formula  space group  method  result  expt.
Ag2SrCdCl6  R3  GGA-PBEsol  bulk modulus 42 GPa  -
intermetallic Ba₂Cd₃Ag  R3̄m  rev-vdW-DF2  calculated band gap 0.00 eV  -
4Hb-TaS₂  P6₃/mmc  HSE06+D3(BJ)  volume 17.8 Å³ per atom  TaS2 (Fmm2): volume 35.06 Å³/atom (diffraction)
intermetallic TaRhCu₄  F4̄3m  r²SCAN  calculated band gap 0.00 eV  -